Within PET-OMat-S (machine-learned potential), PtNiGeSi (space group Pm) (-1.5% (001) biaxial strain) is found to have a volume of 14 Å³/atom. Within r2SCAN meta-GGA, the Mn-Al-Ga compound Mn2AlGa2 (space group Cmmm) is found to have a calculated band gap of 0.0 eV. Pb2ZrTiO6 (space group P4mm) (-1% biaxial strain in the (001) plane) was studied in GGA-PBE, where its calculated smallest direct gap equals 2.880 eV. the magnesium zinc oxide Mg4Zn3O7 (space group Cm) ([001] axis strained by +3%, remaining dimensions unchanged) was studied in SevenNet-l3i5 (machine-learned potential), where its energy relative to the unstrained cell equals 7.900 meV/atom and its uniaxial stress, positive in tension equals 8.549 GPa. Within DFT-LDA, MoB-type WB (-3% (001) biaxial strain) is found to have a lattice constant a of 3.008 Å, a lattice constant c of 17.26 Å, a density of 16.56 g/cm³, a mean distance to the nearest neighbour of 2.037 Å, a shortest distance from B to its first shell of neighbours of 1.828 Å and a longest distance from B to its first shell of neighbours of 1.828 Å. Experiment gives unstrained WB (tetragonal, I41/amd) a density of 16 g/cm³ (X-ray density). Experiment gives unstrained WB (α, MoB type, I41/amd) a = 3.115, c = 16.93 Å. the aluminum tungsten carbide Al4WC5 (space group R-3m) (lattice parameters set to Zr4WC5 values) was studied in GGA-PBEsol, where its density of states within about 0.2 eV of the Fermi level equals 0.494 states/eV per atom. Within r2SCAN meta-GGA, the calcium hafnium oxide CaHf2O5 (space group Cmcm) is found to have a formation energy of -3.8 eV/atom. Within r2SCAN meta-GGA, ZrSi4GeN8 (space group I-4) (-1.6% (001) biaxial strain) (remark: doubtful) is found to have a hole mass (harmonic mean over directions) of 1.955 m_e. MgZnSe2 (space group P-4m2) (+0.5% biaxial strain in the (100) plane) was studied in GGA-PBE, where its hole mass (harmonic mean over directions) equals 0.352 m_e, its energy relative to the unstrained cell equals 0.326 meV/atom and its mean in-plane stress, positive in tension equals 0.465 GPa. the Co-Ni-Al compound CoNiAl2 (space group P4/mmm) was studied in GGA-PBEsol, where its lowest optical phonon at the zone centre (negative if imaginary) equals 187.3 cm⁻¹. AlB2-type YB2 was studied in PET-MAD-S 1.6 (machine-learned potential), where its elastic constant C44 equals 124.8 GPa, its Poisson's ratio (Hill average) equals 0.142, its longitudinal speed of sound in a polycrystal equals 7.884 km/s, its transverse speed of sound in a polycrystal equals 5.093 km/s and its elastic Debye temperature equals 722.0 K. Within GGA-PBEsol, the gallium arsenide GaAs (space group P6_3/mmc) (remark: doubtful: it includes the strain energy of another functional's geometry) is found to have an energy relative to the wurtzite structure of 283.9 meV/atom. Within GGA-PBEsol, 27R-SiC (-1.2% (0001) biaxial strain) is found to have a calculated band gap of 1.8 eV. In the lab, unstrained SiC (phase not stated) shows a band gap of 3.26 eV. Within DFT-LDA, Al3P2As (space group P3m1) ([11-20], [1-100] shear strain component = +3.38%) is found to have a hole mass (harmonic mean over directions) of 0.320 m_e, an energy relative to the unstrained cell of 3.804 meV/atom and a shear stress of 1.738 GPa. the lanthanum manganese germanide LaMn2Ge2 (space group I4/mmm) ([001], [100] shear strain component = +2.25%) was studied in GGA-PBE, where its mean distance to the nearest neighbour equals 2.583 Å, its shortest distance from La to its first shell of neighbours equals 3.178 Å and its longest distance from La to its first shell of neighbours equals 3.490 Å. Within SevenNet-0 (machine-learned potential), Li3PO4 (space group I4/mmm) is found to have a volume of 8 Å³/atom. In the lab, Li3PO4 (Pnma) shows a volume of 9.89 Å³/atom (diffraction). Tl6SiGeF14 (space group Cmmm) (+2.4% (100) biaxial strain) was studied in r2SCAN meta-GGA, where its energy relative to the unstrained cell equals 2.856 meV/atom and its mean in-plane stress, positive in tension equals 1.450 GPa. Hg2Cd2S3Se (space group P3m1) was studied in PBE+D3, where its volume equals 27 Å³/atom. Within GGA-PBE, Ga2Al2GeO8 (space group Cm) (+1.6% (001) biaxial strain) is found to have an energy relative to the unstrained cell of 5.314 meV/atom and a mean in-plane stress, positive in tension of 5.171 GPa. GaAl2P2As (space group Cm) (+3% (001) biaxial strain) was studied in GGA-PBE, where its lattice constant a equals 21.07 Å, its lattice constant b equals 4.056 Å, its lattice constant c equals 6.394 Å, its density equals 3.166 g/cm³, its mean distance to the nearest neighbour equals 2.424 Å and its shortest distance from Ga to its first shell of neighbours equals 2.401 Å. Within rev-vdW-DF2, As4SeO (space group Pc) is found to have a lattice constant a of 6.246 Å, a lattice constant b of 10.85 Å, a lattice constant c of 3.773 Å, a density of 5.367 g/cm³, a mean distance to the nearest neighbour of 2.280 Å and a β of the conventional cell of 107.3 °. Within DFT-LDA, the lead scandium tantalum oxide Pb2ScTaO6 (space group Pmm2) is found to have a calculated smallest direct gap of 2.652 eV. Within EAM (force field), Fe7Ni (space group Im-3m) (-1.5% uniaxial strain along [110]) is found to have an energy relative to the unstrained cell of 1.613 meV/atom and a uniaxial stress, positive in tension of -2.906 GPa. Within PW91, Pb2CGe (space group Cm) (remark: doubtful: it includes the strain energy of another functional's geometry) is found to have a formation energy of 0.9 eV/atom.